Simulation summary

When tetragonal LaVO4 (space group I41/amd) (at 3 GPa) is calculated with LDA, the volume per atom is 14 Å^3/atom. Measurements on LaVO4 (P21/c) at ambient pressure find a volume of 13.90 Å³/atom (293 K, diffraction).

When monoclinic PtSeSO<sub>8</sub> (space group Cm) (under biaxial strain of +1.6% in the (010) plane) is calculated with PET-OMat-S+D3(BJ) (machine-learned potential) (remark: without LO-TO splitting), the highest Γ-point phonon frequency is 1265 1/cm.